Simulation summary

With r²SCAN, we obtain for InGaGe$_{2}$O$_{7}$ (No. 74) a V/N of 10 Å³ per atom. Calculations on GaAl$_{2}$P$_{3}$ (No. 156) (0.5 GPa) with PBEsol (remark: without LO-TO splitting) yield a highest phonon wavenumber at q = 0 (without LO–TO splitting) of 444 cm⁻¹. With B1WC, we obtain for GeSi$_{5}$ (No. 119) a calculated direct band gap of 1.291 eV. With AM05, we obtain for Pt$_{2}$Te$_{2}$SeS (No. 6) a V/N of 21 Å³ per atom. Calculations on Ti$_{3}$MoCuNi (No. 139) with r2SCAN+rVV10 yield a density of states within about 0.4 eV of the Fermi energy of 1.037 states/eV per atom. Calculations on CsKAuP (No. 11) (2 GPa) with PBEsol (remark: doubtful) yield a ⟨ε$_{∞}$⟩ of 8.060 and a zero-frequency electronic refractive index (directional average) of 2.839. With SCAN, we obtain for L12 VRh$_{3}$ (-2.4% uniaxial strain parallel to [001]) a V/N of 13 Å³ per atom. In the lab, unstrained VRh3 (Pm-3m) shows a volume of 13.66 Å³/atom (diffraction). With LMBJ, we obtain for half-Heusler ScRhTe (under biaxial strain of +2.25% in the (001) plane, other dimensions fixed) a calculated band gap of 0.8 eV. Calculations on Ag$_{4}$Al$_{3}$ (No. 71) with PBEsol yield a density of states within about 0.4 eV of the Fermi energy of 0.258 states/eV per atom. Calculations on Ti$_{4}$NiAg (No. 65) with r2SCAN+rVV10 yield a V/N of 16 Å³ per atom. Calculations on MoBr$_{6}$ (No. 148) (8 GPa) with vdW-DF3-opt2 yield a calculated band gap of 0.0 eV. With rMS-RPBEl, we obtain for LuAlO$_{3}$ (No. 167) a V/N of 10 Å³ per atom. With PET-OMat-S (machine-learned potential), we obtain for NbV$_{2}$Si (No. 40) a bulk modulus of 172 GPa. Calculations on TiV$_{2}$Cr (No. 123) with r²SCAN yield a density of states within about 0.2 eV of the Fermi energy of 1.490 states/eV per atom and an average band velocity magnitude at E$_{F}$ of 2.931 10⁵ m/s. With HSE06, we obtain for ScV$_{3}$O$_{6}$ (No. 146) a V/N of 10 Å³ per atom. Calculations on HfNb$_{2}$Si$_{2}$C$_{5}$ (No. 156) with HSE06 yield a calculated band gap of 0.0 eV. With SevenNet-0 (machine-learned potential), we obtain for Ca2MgTe3 (P-3m1) an isotropic shear modulus μ (Hill approximation) of 19.91 GPa, a Young's modulus (Voigt–Reuss–Hill average) of 51.50 GPa, an elastic stiffness c11 of 66.85 GPa, an elastic stiffness c12 of 29.32 GPa, an elastic stiffness c13 of 29.31 GPa and an elastic stiffness c33 of 64.38 GPa. With AM05, we obtain for NaLiZnS$_{2}$ (No. 156) a calculated band gap of 1.9 eV. Experiment gives NaLiZnS2 (alloy, P-3m1) a band gap of 3.41 eV (UV-Vis transmission). Calculations on AgCuNi$_{2}$O$_{4}$ (No. 187) with PET-OMat-S (machine-learned potential) yield an elastic stiffness c44 of 12.79 GPa, a Voigt-Reuss-Hill Poisson ratio ν$_{VRH}$ of 0.379, a longitudinal sound speed in the polycrystalline material of 5.174 km/s, a transverse wave speed c$_{T}$ in a polycrystalline solid of 2.284 km/s and a Debye temperature from elastic constants of 339.9 K. With PBE0, we obtain for Al$_{4}$Se$_{5}$S (No. 1) a V/N of 25 Å³ per atom. Calculations on SrCuSi (No. 129) (with the lattice vectors of SrIrSi) with MS-B86bl yield a calculated band gap of 0.0 eV. With PBEsol, we obtain for TiNiGa (No. 189) (biaxial ε$_{∥}$ = -1%, (10$\bar{1}$0) plane) a density of states within about 0.2 eV of the Fermi energy of 0.667 states/eV per atom, an energy relative to the unstrained structure of 2.367 meV atom⁻¹ and a mean in-plane stress σ$_{∥}$ (positive = tensile) of -2.908 GPa. Calculations on LuTl$_{2}$InCl$_{6}$ (No. 146) (with the lattice vectors of ScTl$_{2}$InCl$_{6}$) with DD-PBE0 yield a calculated direct band gap of 4.769 eV. With ωB97X, we obtain for Ba$_{2}$Y$_{2}$O$_{5}$ (No. 12) a calculated direct band gap of 9.432 eV.